Simulation summary

[r²SCAN] Pt₁₄CuGe [P4/mmm]: bulk modulus = 256 GPa
[r2SCAN+rVV10] CsMgTeBr [P4̄2m]: G = 9 GPa, modulus of elasticity in tension = 23 GPa
[r2SCAN+rVV10] TaNbO₅ [Cm]: average volume per atom = 13.8 Å³ per atom
[HSE06] Ba2CdO3 [Immm]: calculated smallest direct gap = 1.79 eV, calculated electronic band gap E_g with SOC included = 1.78 eV
[r²SCAN] Ni3CuZn4 [P4/mmm], (110) surface, no spin: γ_surf = 1.75 J/m^2
[r²SCAN] VSiN₃ [P3̄m1]: average volume per atom = 10.9 Å³ per atom
[r²SCAN] Mn2Al5 [Cmcm], (010) surface, slab: large: r²SCAN adsorption energy of H = 0.03 eV, r²SCAN adsorption energy of N = -0.97 eV, r2SCAN adsorption energy of H relative to that of N = 1.01 eV
[r²SCAN] MgZrO₃ [R3c]: bulk modulus = 161 GPa
[r²SCAN] CsTb7Ni4Cu12Si14Sb2 [P4/mmm]: G = 56 GPa, modulus of elasticity in tension = 138 GPa
[an estimate of Ce³⁺'s light (PBEsol ΔSCF and a learned potential's force constants, scaled to measurement)] Sr₂Si₅N₈ [Pnma]: est. Ce(III) 5d-to-4f transition energy in emission = 2.60 eV
[r2SCAN+rVV10] BaAc6Sb4Te2Se [I4/mmm]: D_calc = 7.26 g/cm^3, energy relative to competing phases = 31 meV atom⁻¹, energy of cohesion = 4.87 eV per atom, total DOS at the Fermi energy = 0.28 per eV per atom
[a learned potential, on slabs that it relaxed and DFT didn't] FeB [Pnma]: area-weighted surface energy of the Wulff shape (MLIP-relaxed slabs, no DFT relaxation) = 2.84 J/m^2, Wulff area fraction of the main facet family from slabs relaxed with a machine-learning potential but not with DFT = 29 %, flatness of the Wulff construction from slabs optimized with a machine-learned interatomic potential and not with DFT = 1.1, equilibrium crystal shape (ECS) elongation from MLFF-relaxed slabs without DFT relaxation = 1.05, Wulff shape sphericity (MLIP-relaxed slabs, no DFT relaxation) = 0.95
[r2SCAN+U] TiGe₂V₂O₁₀ [P4₂/mnm]: G = 138 GPa, modulus of elasticity in tension = 350 GPa
[r²SCAN] Ir₂Si [P2/m]: E_form = -0.37 eV per atom
[r²SCAN] IrSn₂ [Fm3̄m]: average volume per atom = 21.5 Å³ per atom; vs measured: volume = 21.22 Å³/atom (diffraction)
[r2SCAN+rVV10] Li3Zn2Al7Sb4Te8 [P1]: calculated smallest direct gap = 1.60 eV